* ZrWC2 (space group P-6m2): r2SCAN meta-GGA atomic volume 12 A^3/atom
* PtNi6 (space group C2/m), no spin: GGA-PBE atomic volume 12 A^3/atom
* ordered W0.5Mo0.5S2, 2D sheet, +2% uniaxial strain in its plane, at right angles to a shortest lattice vector: MS2 calculated band gap Eg 1.5 eV
* PtCoTaAs3 (space group Pmc21): GGA-PBE net spin moment 0.0 μB/atom
* ScPb2NbO6 (space group Amm2): GGA-PBEsol formation energy -2.4 eV per atom
* Sn2PbSi (space group R3m): r2SCAN meta-GGA mass density 6.004 g cm⁻³, average nearest-neighbor distance 2.687 Å, lattice parameter a 4.521 Å, lattice parameter c 22.15 Å, mean distance d_avg of the 4 nearest atoms from the Pb site 2.786 Å
* B1 HfN, at 10 GPa: MACE-MPA-0 (machine-learned potential) atomic volume 11 A^3/atom; vs observed: HfN (Fm-3m) at ambient pressure: volume 11.53 Å³/atom (diffraction)
* cuprite (Cu2O), +2.25% shear strain between [001] and [110]: rigid-ion Morse (force field) lowest zone-center optical phonon frequency (negative if imaginary) -36.56 cm^-1
* Sr2ZrRuO6 (space group P4/mbm), +2% uniaxial strain along [110]: optB88-vdW atomic volume 13 A^3/atom
* PdNi (space group P-3m1): EAM (force field) Hill shear modulus 48.01 GPa, polycrystalline Young's modulus (Hill) 130.1 GPa, second-order elastic constant C11 230.2 GPa, second-order elastic constant C12 133.9 GPa, second-order elastic constant C13 95.85 GPa, second-order elastic constant C33 234.5 GPa
* AgCuIn2 (space group Pmm2): LAK (remark: doubtful: it includes the strain energy of another functional's geometry) formation energy 0.2 eV per atom
* MgIn2SiO6 (space group P-6m2): MACE-MPA-0 (machine-learned potential) formation energy -2.1 eV per atom
* RbC8 (space group Fddd), -1.5% uniaxial strain along [010]: GGA-PBE (remark: doubtful) average DOS within approximately ±0.4 eV of the Fermi level 0.190 states/eV per atom
* Sr2CoSn2O7 (space group P-421m): PBE+U formation energy -2.3 eV per atom
* ordered Ca0.25Sr0.75 (space group Pm-3m): CHGNet 0.3.0 (machine-learned potential) atomic volume 52 A^3/atom
* TlInS3 (space group R3m), +2% biaxial strain in the (0001) plane, other dimensions held: PBE+D3(BJ) (remark: doubtful: the gap is so narrow that the bands may be crossed or inverted) calculated direct gap Eg,dir 0.499 eV